First-principles data

NaSnN in R3m, rhombohedral by r2SCAN+rVV10 => theoretical density 4.98 g/cm³, decomposition energy ΔE_d (compound minus competing phases) 13 meV per atom, cohesive energy of the solid 3.35 eV/atom
BaLaMgWO5N in P1, triclinic, (011) surface plane by r²SCAN => surface formation energy 1.2 J/m2
Rb2Ta2WTeO12 in C2/m by r²SCAN => net spin moment 0.0 μB/atom
Mg2Zr3N5 in I4/mmm, tetragonal, (001) surface plane by r²SCAN => surface formation energy 1.1 J/m2
lithium perrhenate in I41cd, tetragonal by HSE => calculated minimum direct energy gap 5.73 eV
LiAl5O2N4 in P2/m, monoclinic by r²SCAN => percentage area of the main crystallographic form in the equilibrium habit 66 %, sphericity of the Wulff shape 0.67
SnGeO3 in R-3, rhombohedral by GGA-PBEsol => atomic volume 15 A^3/atom
Sn2Ge9Si2 in P2221, orthorhombic by HSEsol => formation energy 0.0 eV/atom
molybdenum tetraboride in P-3m1, trigonal by r2SCAN+rVV10 => formation energy -0.3 eV/atom
CrSbSe3 in Pnma by HSE => calculated minimum direct energy gap 1.52 eV, calculated band gap with SOC 1.19 eV [experimental value: band gap 0.7 eV (polycrystal, resistivity against temperature)]
CrTiTaO6 in Pc, monoclinic, (11-2) surface plane by r2SCAN+U => adsorption energy E_ads of NH3 on a surface metal or metalloid cation -1.82 eV
K3MoO5 in C2/c, monoclinic by r2SCAN+U => maximum magnetic moment on an individual atom 0.93 μB, saturation magnetization 0.07 T, energy gain of the FM state over the most stable alternative spin configuration 1 meV per magnetic atom
W2AlB2 in Cmmm, orthorhombic, (010) surface plane by r²SCAN => E_vac − E_F 4.1 eV
CaGaAlO4 in Imma, orthorhombic by r²SCAN => net spin moment 0.0 μB/atom
A-type yttria by r²SCAN => formation energy -3.8 eV/atom [experimental value: Y2O3 (Ia-3): formation enthalpy -1905.3 kJ/mol (298 K)]
YScO3 in Pnma by HSE => atomic volume 12 A^3/atom